First-principles data

* monoclinic Nb6C5: PET-OMat-S (machine-learned potential) average volume per atom 12 Å^3/atom; vs measured: volume 12.00 Å³/atom (diffraction)
* tetragonal SnCuAg2 (space group No. 119): MACE-MPA-0 (machine-learned potential) average volume per atom 18 Å^3/atom